Simulation summary

crystal, case, method, lattice constant a [Å], lattice constant b [Å], lattice constant c [Å], lab value
CrB-type calcium monosilicide, axes c < a < b, PBEsol, 4.475, 10.651, 3.862, "a = 4.59, b = 10.795, c = 3.91 Å (diffraction, on the paper's own axes)"